Simulation summary

Al₃Cu₂ (space group P3̄m1), biaxial ε_∥ = -0.8%, (0001) plane / r²SCAN (remark: without LO-TO splitting) / highest optical phonon frequency at Γ: 360 1/cm
Co₂GeMn (space group Fm3̄m) / SevenNet-0 (machine-learned potential) (remark: without LO-TO splitting) / highest optical phonon frequency at Γ: 203 1/cm
cooperite (PtS), biaxial ε_∥ = +0.75%, (001) plane / r²SCAN (remark: without LO-TO splitting) / highest optical phonon frequency at Γ: 472 1/cm
ordered InP₀.₈Sb₀.₂ (space group I4̄) / GFN1-xTB (tight binding) (remark: without LO-TO splitting) / highest optical phonon frequency at Γ: 345 1/cm
TaWMoN3 (space group R3) / GGA-PBE (remark: without LO-TO splitting) / highest optical phonon frequency at Γ: 540 1/cm
AuLa (space group Cmcm), 1 GPa / SevenNet-l3i5 (machine-learned potential) (remark: without LO-TO splitting) / highest optical phonon frequency at Γ: 106 1/cm
ordered Hf₀.₅Zr₀.₅Se₂, sheet, uniaxial strain of +2% parallel to the shortest primitive vector / DFT-LDA (remark: without LO-TO splitting) / highest optical phonon frequency at Γ: 243 1/cm
Ni₃Pd (space group Fm3̄m), 8 GPa / MEAM (force field) (remark: without LO-TO splitting) / highest optical phonon frequency at Γ: 294 1/cm
AlGaP2 (space group R3m) / PET-OMat-S (machine-learned potential) (remark: without LO-TO splitting) / highest optical phonon frequency at Γ: 428 1/cm
TaAs (space group P-6m2), +3% biaxial strain in the (0001) plane / GGA-PBE (remark: without LO-TO splitting) / highest optical phonon frequency at Γ: 235 1/cm; vs expt.: unstrained TaAs (non-centrosymmetric body-centred tetragonal, I41md): highest zone-centre phonon = 260.9 cm⁻¹ (single crystal, 300 K, polarized Raman scattering)
CuPt-ordered InP₀.₅As₀.₅ / GFN1-xTB (tight binding) (remark: without LO-TO splitting) / highest optical phonon frequency at Γ: 326 1/cm
Ni₂ReSn (space group Fm3̄m) / GGA-PBE (remark: without LO-TO splitting) / highest optical phonon frequency at Γ: 185 1/cm
Ga₂LiPd (space group Fm3̄m), 15 GPa / DFT-LDA (remark: without LO-TO splitting) / highest optical phonon frequency at Γ: 427 1/cm
Ge3Si (space group P3m1), +2.25% shear strain between [0001] and [11-20] / GFN1-xTB (tight binding) (remark: without LO-TO splitting) / highest optical phonon frequency at Γ: 327 1/cm
HgSeSnTe (space group R3m) / rVV10 (remark: without LO-TO splitting) / highest optical phonon frequency at Γ: 116 1/cm
α-Li₃N, biaxial ε_∥ = +2%, (0001) plane / GGA-PBE (remark: without LO-TO splitting) / highest optical phonon frequency at Γ: 676 1/cm